Computed values

formula & symmetry & system & functional & remark & result & experimental value \\
\hline
Hf3ZrMn8 & P3m1 & - & DFT-r2SCAN & doubtful: it includes the strain energy of another functional's geometry & formation energy 0.1 eV per atom & - \\
ordered Cd$_{0.25}$Zn$_{0.75}$O & Amm2, orthorhombic & - & GW (G₀W₀@PBE) & - & theoretical band gap 1.1 eV & Cd0.25Zn0.75O (alloy, P63mc): band gap = 2.46 eV (film, near-band-edge luminescence) \\
Cd$_3$SSe$_2$ (100) surface & I$\bar{4}$m2, tetragonal & 4.3 Å film & DFT-r2SCAN & - & surface energy 0.3 J/m² & - \\
NbVN$_2$ (11$\bar{2}$0) surface & P3m1, trigonal & 7.8 Å film & DFT-PBE & - & work function 3.9 eV & - \\
Cs3KAg2Bi2 & Pm & - & DFT-PBE & - & electron effective mass 0.18 electron masses & - \\
clausthalite (PbSe) & - & - & rSCAN & - & volume 29 Å³ per atom & volume = 28.71 Å³/atom (diffraction) \\
BiSbTe3 & C2/m & sheet, 1 layer & PBE+D3(BJ) & - & electron affinity 4.2 eV & - \\
GaIn$_3$SbP$_3$ & R3m, rhombohedral & substitutional Cd impurity at the Ga site, 1 in 4 & DFT (LDA) & doubtful & substitution energy 0.7 eV & - \\
SrZn2Sb2 & P-3m1 & (11-20) surface, 9.0 Å film & DFT-PBEsol & - & surface energy 0.5 J/m² & - \\
Bi$_2$Sb$_2$SeTe$_5$ & - & two-dimensional structure & DFT-HSE06 & doubtful & electron affinity 4.4 eV & - \\
rock-salt PbTe (001) surface & - & 12.9 Å film & DFT-PBE & - & theoretical band gap 1.1 eV & bulk PbTe (cubic, Fm-3m): band gap = 0.31 eV (298 K) \\
ordered ZnSe$_{0.5}$Te$_{0.5}$ (11$\bar{2}$0) surface & R3m, rhombohedral & 4.2 Å film & DFT (LDA) & - & electron affinity 3.1 eV & - \\
ThCr2Si2-type Co$_2$SrP$_2$ (101) surface & - & 7.1 Å film & DFT-PBE & - & work function 4.2 eV & - \\
α-Ge$_3$N$_4$ & - & substitutional C impurity at the N site (site 1 of 4), 1 in 16 & HSE06@PBE & - & theoretical gap between filled and empty levels 2.138 eV; net spin moment of the cell 1 μB; largest spin moment on one atom 0.248 μB & - \\
ZnSiO3 & R32 & neutral Zn vacancy, 40-atom cell & PBEsol+D3 & - & largest spin moment on one atom 0.227 μB & - \\
HgCd$_4$MgSe$_6$ & Cm, monoclinic & - & LAK & - & hole mass (harmonic mean over directions) 0.348 m_e & - \\
rock-salt HfN (001) surface & - & 4.5 Å film & DFT-PBE & - & surface energy 1.5 J/m² & - \\
Al$_2$GaInO$_6$ & Cm, monoclinic & neutral vacancy on the O sublattice (next to 2 Al and 1 Ga), 30-atom cell, from the pure elements & PBE+D3(BJ) & doubtful: it includes the strain energy of another functional's geometry & formation energy 4.7 eV & - \\
W2MoS6 & Cm & sheet, 3 layers & PBE+D3(BJ) & doubtful & ionization energy 5.1 eV & - \\
Co & Fm-3m & - & revPBE & - & magnetic moment 1.6 μB per atom & saturation moment per atom = 1.7 μB (close-packed cubic) \\
NbTiC (11$\bar{2}$0) surface & P3m1, trigonal & 4.6 Å film & DFT-PBE & - & mean distance to the nearest neighbour 2.049 Å; distance between the film's outermost nuclei 2.989 Å; shortest distance between two atoms 2.010 Å & - \\
beta-InSe & - & under -4.5% of biaxial strain in the (0001) plane & PBE+D3(BJ) & - & lattice constant a 3.852 Å; lattice constant c 17.21 Å & unstrained InSe (P63/mmc): a = 4, c = 16.62 Å (powder, X-ray diffraction) \\
Rh$_2$CaO$_4$ & Fd$\bar{3}$m, cubic & substitutional F impurity at the O site, 6.25% F & HSE06@PBE & - & theoretical widest gap near the Fermi level 1.161 eV; theoretical gap between filled and empty levels 1.161 eV; net spin moment of the cell 1 μB; largest spin moment on one atom 0.306 μB & - \\
NiCoB$_2$ (010) surface & Amm2, orthorhombic & 4.3 Å film & DFT-PBEsol & - & density of states within about 0.2 eV of the Fermi level 0.638 states/eV per atom & - \\
CoFeTi$_2$ & P4/mmm, tetragonal & substitutional Mn impurity at the Co site, 12.5% Mn & DFT-PBE & - & lattice constant a 4.201 Å; lattice constant c 2.962 Å; mean distance from the doped site to its 8 nearest neighbours 2.552 Å; change in volume per atom -0.246 % & - \\
HfGeO4 & Cmmm & (100) surface, 9.8 Å film & DFT-PBE & - & electron affinity 7.1 eV & - \\
Ti$_2$SrBaO$_6$ & P4mm, tetragonal & - & DFT-PBEsol & - & lattice constant a 3.933 Å; lattice constant c 7.953 Å & - \\
CuCaP (11$\bar{2}$0) surface & P6$_3$/mmc, hexagonal & 8.1 Å film & DFT-PBEsol & - & electron affinity 3.0 eV & - \\
InScYN$_3$ & I4mm, tetragonal & - & SevenNet-0 (machine-learned potential) & - & bulk modulus 163 GPa & - \\
TaVS4 & P-6m2 & Sb substituting for Ta, 1 in 4 & DFT (LDA) & - & density of states within about 0.4 eV of the Fermi level 0.570 states/eV per atom; spin polarisation near the Fermi level -9.68 %; net spin moment of the cell 2.021 μB; largest spin moment on one atom 0.495 μB & - \\
Ti3HfCN3 & P4/mmm & - & DFT-r2SCAN & - & density of states within about 0.4 eV of the Fermi level 0.385 states/eV per atom & - \\
chalcopyrite SnMgP$_2$ & - & - & DFT-PBE & - & formation energy -0.3 eV per atom & - \\